zirconium carbosulfide (Zr₂CS) [R3̄m] by r2SCAN meta-GGA => compression modulus 165 GPa; vs measured: Zr2CS (P63/mmc): bulk modulus 186 GPa (powder, 295 K, synchrotron XRD in a diamond anvil cell to 46 GPa)
Ho₂Rh₅B₄ [Fmmm] by r2SCAN+rVV10 (remark: 4f moments left out) => magnetic moment 0.00 μB per atom